DFT results

Task: estimate the hybrid DFT (HSE06) result for IrCu₂Ti [Pmm2].
Answer: calculated Eg 0.00 eV

Task: estimate the hybrid DFT (HSE06) result for HfZnO₃ [R3c].
Answer: V/N 11.6 Å^3/atom

Task: estimate the hybrid DFT (HSE06) result for CsHS [P21/m].
Answer: calculated minimum direct band gap 4.232 eV

Task: estimate the hybrid DFT (HSE06) result for RuLa₂Te [R3̄m].
Answer: frequency of the lowest Γ-point optical mode (negative values denote imaginary frequencies) -96.15 cm⁻¹

Task: estimate the DFT (r2SCAN) result for AlInAg₂Se₄ [I4̄].
Answer: V/N 26.3 Å^3/atom

Task: estimate the DD-r2SCANH result for NaRbPH [P3m1] (in the unit cell of KNaPH).
Answer: calculated minimum direct band gap 3.078 eV

Q: What does vdW-DF-cx give for CrK₂OCl₅ [Cm] (remark: doubtful)?
A: The CBM effective mass is 8.49 mₑ.

Task: estimate the v2-sregTM result for delafossite PdCoO2 [R-3m].
Answer: electronic DOS in a window of about ±0.2 eV centered on the Fermi energy 0.142 states/eV per atom

Task: estimate the SevenNet-l3i5 (machine-learned potential) result for AlInSc₂N₄ [P3m1] (remark: without LO-TO splitting).
Answer: maximum zone-center phonon frequency (no LO-TO splitting) 739 cm⁻¹

Q: What does r2SCAN+rVV10 give for Be3Zn2O5 [R3m]?
A: The E_form is -2.32 eV/atom.

Task: estimate the M11 result for GeSi₅ [P3m1].
Answer: calculated minimum direct band gap 6.207 eV

Q: What does PBEsol+SOC give for Rh3Cu2In [P4/mmm]?
A: The net spin moment is 0.20 μ_B/atom.

Task: estimate the DFT (r2SCAN) result for VRuAs [F-43m].
Answer: ν (Hill average) 0.357, polycrystalline longitudinal sound velocity 5.970 km s⁻¹, transverse acoustic velocity vT in polycrystalline form 2.815 km s⁻¹ and elastic-constant Debye temperature TD 375.2 K

Task: estimate the DFT-PBEsol result for InPdZr₂ [P4/mmm] (remark: without LO-TO splitting).
Answer: maximum zone-center phonon frequency (no LO-TO splitting) 175 cm⁻¹

In the lab, SnBaO3 (Pm-3m) shows a smallest direct gap of 3.57 eV (cubic perovskite, single crystal, 300 K, STEM-EELS).
Q: What does PBE0 give for cubic SnBaO₃ [Pm3̄m]?
A: The calculated minimum direct band gap is 3.254 eV.

Q: What does PBEsol0 give for CdMgTe₂ [P4̄m2] (-1.5% (001) biaxial strain)?
A: The calculated minimum direct band gap is 2.844 eV.

Q: What does MACE-MPA-0+D3(BJ) (machine-learned potential) give for AlPSiSe [P3m1] (remark: without LO-TO splitting)?
A: The maximum zone-center phonon frequency (no LO-TO splitting) is 430 cm⁻¹.

Task: estimate the DFT (r2SCAN) result for MoWO₆ [R3m].
Answer: frequency of the lowest Γ-point optical mode (negative values denote imaginary frequencies) -52.04 cm⁻¹

Q: What does DFT (r2SCAN) give for Al₂GaIn₂Sb₅ [R3m] (under 1 GPa pressure)?
A: The lattice parameter along the a axis is 4.438 Å, the c is 54.47 Å, the density is 5.158 g/cm^3 and the average nearest-neighbor distance ⟨dNN⟩ is 2.692 Å.

Q: What does PBEsol+DMFT give for Co2AgAl [P3m1]?
A: The calculated Eg is 0.00 eV.

Task: estimate the DFT (LDA) result for HgCd₅Se₄Te₂ [P3m1] (remark: doubtful: it includes the strain energy of another functional's geometry).
Answer: E_form -0.40 eV/atom

Q: What does DFT (r2SCAN) give for Li2ThSnSe4 [P2/m] (-3% biaxial strain in the (001) plane, other dimensions held)?
A: The average nearest-neighbor distance ⟨dNN⟩ is 2.827 Å, the shortest Li–X distance (X in the first shell) is 2.785 Å and the distance from Li to its farthest first-shell neighbor is 2.866 Å.

Task: estimate the DFT-PBEsol result for Cs4Na4PoTe3 [I4mm].
Answer: ⟨ε∞⟩ 4.594 and long-wavelength index of refraction (isotropic average) 2.143

Task: estimate the SOGGA result for PbAl₄ [I4/m].
Answer: E_form 0.21 eV/atom